According to DFT (PBEsol), tetragonal Ga4Al2P3As3 (P-4m2) (+4.5% axial strain in the [100] direction) (remark: doubtful) has a mean electronic relative permittivity of 11.28 and a long-wavelength refractive index (mean over directions) of 3.358.
According to DFT (PBEsol), orthorhombic Ta2VSi6 (C222) has a volume of 13.7 Å³ per atom.
At the DFT (PBEsol) level, monoclinic Au3Sn6Bi2Sb (C2/m) shows a density of states within about 0.4 eV of the Fermi level of 0.492 states/eV per atom, a highest zone-centre vibration of the computed cell of 130.3 cm⁻¹ and an energy of mixing from AuSn2Sb and AuSn2Bi in the R-3m structure of 0.996 meV/atom.
According to DFT (PBEsol), ilmenite-type NaNbO3 (R-3) (-2% biaxial strain in the (0001) plane) has a volume of 12.5 Å³ per atom. In experiments on unstrained NaNbO3 (R-3), the volume is 12.83 Å³/atom (diffraction).
At the SevenNet-0+D3(BJ) (machine-learned potential) level, rhombohedral WSTe (R3m) ((0001) biaxial strain, ε = -1%) shows a lowest optical phonon at the zone centre (negative if imaginary) of 26.56 cm⁻¹.
At the HSE06 hybrid DFT level, hexagonal SnCdSeTe (P63mc) (constrained to the SnZnSeTe lattice) shows a theoretical smallest direct gap of 1.154 eV.
At the PBEsol+D3(BJ) level, orthorhombic Sr2Mg4BiSb3 (Amm2) shows a bulk modulus of 42 GPa.
According to PET-OMat-S (machine-learned potential), Ca3YLu2Co6 (Cmmm) has a lowest optical phonon at the zone centre (negative if imaginary) of 66.52 cm⁻¹.
According to PET-OMat-S (machine-learned potential), tetragonal SrCu2O4 (I41/a) has a bulk modulus of 110 GPa.
At the MEAM (force field) level, cubic CrMn2Ni (Fm-3m) ((001) in-plane biaxial strain of +3.6%, no out-of-plane cell relaxation) (remark: without LO-TO splitting) shows a highest zone-center phonon of 248 cm⁻¹.
At the PET-OMat-S (machine-learned potential) level, orthorhombic Mo5Pt (Cmmm) shows a volume of 15.8 Å³ per atom.
At the DFT-LDA level, trigonal BaLuCu2Ge2 (P-3m1) shows a volume of 20.3 Å³ per atom.
At the PET-OMAD-S (machine-learned potential) level, rhombohedral Ta2NbWS6 (R3) shows a volume of 17.0 Å³ per atom.
At the r²SCAN+D3(BJ) level, monoclinic AlPS2Se2 (C2) shows a formation energy of -0.61 eV per atom.
At the PBEsol+U level, tetragonal NaZn2GaO4 (I-42m) ((110) biaxial strain, ε = -1%) shows a volume of 11.5 Å³ per atom.
At the DFT (PBEsol) level, tetragonal SrTiIr (P4/nmm) shows a formation energy of -0.47 eV per atom.
According to PBEsol+DMFT, Hf3Ru2Au (P4/mmm) has a theoretical band gap of 0.00 eV.
At the DFT (PBEsol) level, orthorhombic B2Se2ClF (Amm2) (remark: doubtful: it includes the strain energy of another functional's geometry) shows an energy of mixing from BSeF and BSeCl in the Amm2 structure of -6.139 meV/atom.
According to PET-OMAD-S (machine-learned potential), orthorhombic Hf2NbAlC4 (Pmmm) has a shear modulus (Hill average) of 156.6 GPa, a Young's modulus (Hill average) of 384.3 GPa, a Poisson's ratio (Hill average) of 0.227, a longitudinal speed of sound in a polycrystal of 6.818 km/s, a transverse speed of sound in a polycrystal of 4.053 km/s and an elastic Debye temperature of 593.2 K.
At the r²SCAN+rVV10+SOC level, tetragonal TaRhNi2 (P4/mmm) shows a volume of 12.7 Å³ per atom.
According to MACE-MPA-0 (machine-learned potential), monoclinic potassium fluoroselenite (KSeO2F) (P21/m) (+0.8% axial strain in the [100] direction) has an energy relative to the unstrained cell of 0.135 meV/atom and a uniaxial stress, positive in tension of 0.273 GPa.
According to HSE06 hybrid DFT, triclinic CoSnCl4F2 (P-1) has a largest spin moment on one atom of 2.705 μB.
According to r2SCAN meta-GGA, Cu3Sc3SiSe8 (P-4) has a formation energy of -1.01 eV per atom.
At the DFT-LDA level, trigonal RbScZnBr6 (P312) (remark: doubtful: it includes the strain energy of another functional's geometry) shows a formation energy of -1.71 eV per atom.